Calculated properties

Ru$_{2}$ThLaAs$_{2}$O$_{2}$ in P4mm, tetragonal, (1 0 2) facet | r²SCAN | surface energy per unit area 1.29 J m-2
antiperovskite Sr$_{3}$SbN in Pm-3m, cubic, temperature: 300 | HSE | lattice thermal conductivity along the most conductive direction at 300 K from the Boltzmann transport equation with HSE06 2.77 W/(m K) | directionally averaged lattice thermal conductivity κ$_{L}$ of the isotopically pure crystal at 300 K from the HSE06 phonon BTE 2.77 W/(m K) | HSE06-BTE ratio of four-phonon to total scattering for heat-conducting modes at T = 300 K 15.0 % | phonon mean free path at which the normalized cumulative κ$_{L}$ reaches 0.5 (BTE with HSE06, T = 300 K) 5.8 nm | a-axis lattice thermal conductivity at 300 K (BTE, HSE06) 2.77 W/(m K) | b-axis lattice thermal conductivity at 300 K (HSE06, phonon BTE) 2.77 W/(m K)
Be2B2O5 in Cm | r²SCAN | V/N 7.3 Å³/atom
SnSr$_{3}$I$_{2}$ in C2/m, monoclinic, temperature: 900, bands: hse06, carriers: electrons, doping: 19 | perturbation theory (r²SCAN) | electronic dielectric constant supplied to AMSET 7.8
HgCaO$_{2}$ in R-3m, rhombohedral, temperature: 300, grain: 20 | Boltzmann equation in PET-MAD, on a structure that the potential relaxed and DFT didn't | mean phonon thermal conductivity κ$_{ph}$ at 300 K and 20 nm grain size from the Boltzmann transport equation with a machine-learned interatomic potential 5.23 W/(m K)
AgZn2GaSe4 in I-42m | r²SCAN | κ$_{L}$ along a at 300 K (BTE, r2SCAN) 3.20 W/(m K) | BTE-calculated b-direction phonon thermal conductivity κ$_{ph}$ at 300 K in r2SCAN 3.20 W/(m K) | lattice thermal conductivity along the c axis at 300 K (BTE, r2SCAN) 3.01 W/(m K) | MFP below which phonons contribute 50% of κ$_{lat}$ at 300 K (r²SCAN, BTE) 68.1 nm | κ$_{L}$ (avg., isotopically pure, 300 K, r2SCAN-BTE) 3.18 W/(m K) | 4ph scattering rate Γ$_{4ph}$ normalised by the total rate for heat-carrying modes at 300 K (BTE with r2SCAN force constants) 20.8 %
RhSiSe in P21/c, carriers: holes | HSE | smallest principal hole effective mass (HSE06) 0.25 m0 | largest eigenvalue of the HSE06 hole effective mass tensor 1.54 m0 | assured valence-band density of states effective mass at the HSE06 level 0.85 m0 | valence-band N$_{v}$*K* at the HSE06 level 3.8 | assured HSE06 complexity factor for holes 3.8 | smallest HSE06 direct gap between the top two valence bands near the band edge 0.02 eV
BaAl4Se7 in Pc | HSEsol, of the electrons alone, at long wavelengths | birefringence Δn 0.052 | optical index n 2.314
BaCuZn12 in Fm-3c, spin-orbit: if heavy | r²SCAN | ρ(300 K) for 8 nm × 8 nm wire (r2SCAN, SOC-corrected where applicable) 58.8 micro-ohm cm
HfTiSn2O6 in R3m, gap: HSE06, wavelength: 589, thickness: 500 | r²SCAN with independent particles and HSE06's gap | polarization anisotropy of the absorption onset 0.01 eV | α(589 nm) 0.00 per μm | maximum theoretical power conversion efficiency (PCE) of a solar absorber layer 500 nm thick 2.4 % | high-frequency dielectric constant ε$_{∞}$ in the independent-particle approximation 5.64 | V-number 15.0
chalcopyrite ZnSiN$_{2}$ | HSE | formation enthalpy -0.87 eV atom⁻¹
V$_{3}$O$_{3}$Cl$_{2}$F in I4/m, tetragonal | r²SCAN+U | shear modulus of elasticity 25 GPa | Young's modulus 60 GPa
V$_{3}$Nb$_{3}$O$_{8}$ in P2$_{1}$, monoclinic | r²SCAN+U | net magnetic moment μ 0.00 μ_B/atom
SnZrO$_{3}$ in R-3, rhombohedral | MS2 | calculated energy band gap 2.47 eV
InYO$_{2}$ in R3m, rhombohedral | r²SCAN | calculated energy band gap 1.17 eV
AlBiTe in Pnma, orthorhombic, temperature: 600, bands: hse06, carriers: electrons, doping: 19 | phonons at Γ and the response to a field (r²SCAN) | DC dielectric constant specified in the AMSET settings 12.6 | effective polar optical phonon energy 29 meV
CuNaCs$_{3}$SiAs$_{3}$ in P-6, hexagonal | HSE | calculated energy band gap 1.17 eV
TlAgBi2Se4 in R-3m | r²SCAN+rVV10 | formation enthalpy -0.42 eV atom⁻¹
GaS in P2/m | HSE06+D3 | V/N 21.2 Å³/atom; vs experiment: GaS (P63/mmc): volume = 21.57 Å³/atom (diffraction)
Al$_{4}$Hf$_{4}$MgC$_{7}$ in P-3m1, trigonal | r²SCAN | net magnetic moment μ 0.00 μ_B/atom
BiSnCs in P-4m2, tetragonal | HSE | calculated direct gap E$_{g}$^dir 0.78 eV | calculated SOC-corrected band gap 0.81 eV
Rh$_{2}$MnO$_{4}$ in P2/m, monoclinic | Boltzmann equation in the hybrid HSE06 (remark: without scattering by spins) | anisotropy factor κ$_{lat}$(max)/κ$_{lat}$(min) at T = 300 K from the BTE with the HSE06 hybrid functional 4.84 | lowest directional lattice thermal conductivity at 300 K from the Boltzmann transport equation with HSE06 3.04 W/(m K) | average lattice thermal conductivity at 300 K (HSE06) 10.0 W/(m K)
ordered AuIn$_{0.5}$Ga$_{0.5}$Te$_{2}$ in I222, orthorhombic | r²SCAN | net magnetic moment μ 0.00 μ_B/atom
In$_{2}$Zn$_{4}$As$_{3}$I$_{5}$ in Pmm2, orthorhombic | DD-r²SCANH with spin-orbit coupling | lowest direct band-to-band transition energy minus band gap in DD-r2SCANH 0.00 eV
K$_{4}$O$_{2}$Cl$_{2}$ in I4/mmm, tetragonal | r²SCAN+rVV10 | V/N 26.1 Å³/atom
Al$_{3}$Hf$_{2}$ in Fdd2, orthorhombic | r²SCAN | calculated energy band gap 0.00 eV
Fe$_{3}$Mg$_{2}$GeSi$_{2}$N$_{8}$ in P-4, tetragonal, double counting: fixed, bands: r2scan, kelvin: 600 | r²SCAN+DMFT at 600 K with a fixed double counting | sensitivity of the electrical resistivity to a factor-of-ten decrease in the assumed scattering rate 41 % | electronic contribution to the thermal conductivity of the paramagnetic phase at 600 K (DMFT) 0.6 W/(m K)
Al$_{6}$Mg$_{5}$O$_{14}$ in P-1, triclinic, temperature: 300 | r²SCAN | lattice thermal conductivity along the c axis at 300 K (BTE, r2SCAN) 11.33 W/(m K)
Te$_{7}$S in P3$_{2}$21, trigonal | r²SCAN+rVV10 | K$_{0}$ 21 GPa
TiCuGd$_{2}$O$_{6}$ in Pmc2$_{1}$, orthorhombic | r²SCAN+U, with HSE06's ε∞ | highest zone-centre phonon wavenumber with the longitudinal-optical (LO) correction 753 cm^-1 | maximum refractive index n over all polarization directions 2.10
LaBr3 in R-3, no spin | r²SCAN | ρ 3.62 g cm⁻³; vs experiment: LaBr3 (P63/m): density = 5.057 g/cm³ (298 K)
Cu$_{3}$Ge in I4/mmm, tetragonal | r²SCAN | transport spin polarization (negative if minority spins dominate) 0.00 % | smallest unscreened plasma frequency for any polarisation direction 6.27 eV | plasma frequency maximized over polarization directions 7.44 eV | resistivity × mean free path (ρλ) 9.7 10⁻¹⁶ Ω m² | resistivity times electron mean free path along the axis where the product is smallest 9.0 10⁻¹⁶ Ω m² | ρ$_{0λ}$ along the worst transport axis 11.4 10⁻¹⁶ Ω m²